First-principles data

PBE+U run on MnCrCa3O6 (R-3c) finished: maximum spin magnetic moment on a single atom = 4.240 Bohr magnetons
LDA run on GaInSe2 (I222) finished: formation energy from the elements = -0.43 eV/atom
r2SCAN run on KLiNb2O6 (R3m), +1.6% biaxial strain in the (0001) plane, other dimensions held finished: E_strain = 3.330 meV/atom, average of the two in-plane principal stresses (tension taken as positive) = 2.114 GPa
PBE+D3(BJ) run on Sb4S3Te3 (C2/m), +1.2% uniaxial strain along [001] finished: unit-cell edge length a = 20.03 Å, unit-cell parameter b = 4.062 Å, unit cell dimension c = 6.988 Å, calculated density = 5.657 g/cm3, nearest-neighbor distance averaged over all atoms = 2.775 Å, smallest first-neighbour distance of sulfur = 2.608 Å
PBEsol run on YB6 (Pm-3m), +1.5% (111) biaxial strain finished: volume = 9.8 Å3/atom
PBEsol run on AgNaH2O2 (Pm) finished: formation energy from the elements = -0.88 eV/atom
GLLB-SC run on zinc-blende AlAs (F-43m), -1% biaxial strain in the (001) plane finished: average electron effective mass = 0.33 mₑ [expt.: unstrained AlAs (F-43m): electron mass = 0.34 m_e (300 K, density-of-states, per valley)]
PBEsol run on InGa2P2As (Imm2), -2.4% [100] uniaxial strain finished: maximum first-shell In–neighbour separation r_max = 2.577 Å, mean strain normal to the load axis = 0.574 %
LDA run on Y3Sc2Ga3N8 (Cm), on the lattice of Y3Sc2In3N8 finished: computed minimum direct band gap = 1.259 eV
r2SCAN run on AlGaNP (Cm), -0.8% (001) biaxial strain finished: unit-cell edge length a = 12.90 Å, unit-cell parameter b = 3.472 Å, unit cell dimension c = 8.318 Å, calculated density = 3.936 g/cm3, nearest-neighbor distance averaged over all atoms = 2.049 Å, smallest first-neighbour distance of phosphorus = 2.222 Å
rev-vdW-DF2 run on Na3SbS4 (I-43m), -2% [111] uniaxial strain finished: computed minimum direct band gap = 1.666 eV
HSEsol run on ZrHfSe4, freestanding sheet, in-plane uniaxial ε = +2.4%, ⊥ shortest lattice translation, other dimensions kept constant finished: electron affinity χ = 4.98 eV
GLLB-SC run on SnZrPb2O6 (Pmm2), under biaxial strain of +3.6% in the (010) plane, other dimensions fixed finished: computed band-gap energy = 3.63 eV
PBE+D4 run on S (R-3m) finished: volume = 16.5 Å3/atom [expt.: S (Fddd): volume = 25.76 Å³/atom (298 K, diffraction)]
PBE+D3(BJ) run on Zn5S4Te (R3m) (remark: doubtful: the gap is so narrow that the bands may be inverted) finished: average electron effective mass = 0.14 mₑ
LDA run on Pb2SnSeTe2 (P-3m1) (remark: doubtful: the gap is so narrow that the bands may be inverted) finished: average electron effective mass = 0.11 mₑ